Computed values

Nd2CuO4 (I4/mmm), +1.5% biaxial strain in the (001) plane by DFT (PBEsol) → density of states within about 0.2 eV of the Fermi energy 1.686 states/eV per atom, spin polarization P close to the Fermi level 95.30 %, largest on-site spin moment 2.758 μB, E_strained − E_unstrained 7.081 meV atom⁻¹, half-trace of the in-plane stress tensor (compression negative) 5.832 GPa; vs experimental value: unstrained Nd2CuO4 (I4/mmm): ordered moment = 1.3 μB (for Nd, 0.4 K, neutron diffraction)
CuPt-ordered GaAlAs2 by DFT (PBEsol) → volume 22.8 Å³/atom